Computed values

half-Heusler TiCoAs (space group F-43m) / DFT (PBEsol) (remark: without LO-TO splitting) / ω_max(Γ) 294 1/cm
thallium bismuth telluride (space group No. 166) / DFT (PBEsol) (remark: without LO-TO splitting) / ω_max(Γ) 108 1/cm
elpasolite cesium silver antimony chloride / PET-OMAD-S (machine-learned potential) (remark: without LO-TO splitting) / ω_max(Γ) 268 1/cm [experiment: highest zone-centre phonon 288 cm⁻¹ (powder, Raman)]
rock salt barium sulfide (space group No. 225), P = 1 GPa / DFT (PBEsol) (remark: without LO-TO splitting) / ω_max(Γ) 152 1/cm [experiment: BaS (Fm-3m) at ambient pressure: highest zone-centre phonon 150 cm⁻¹ (infrared reflection TO mode)]
rock salt tin arsenide (space group No. 225), P = 4.5 GPa / r2SCAN meta-GGA (remark: without LO-TO splitting) / ω_max(Γ) 109 1/cm
Mo2IrCu (space group No. 99) / DFT (PBEsol) (remark: without LO-TO splitting) / ω_max(Γ) 217 1/cm
TaWMoRu (space group No. 216) / r2SCAN meta-GGA (remark: without LO-TO splitting) / ω_max(Γ) 241 1/cm
AlB2-type YB2 (space group P6/mmm), -1.5% biaxial strain in the (10-10) plane / r2SCAN meta-GGA (remark: without LO-TO splitting) / ω_max(Γ) 667 1/cm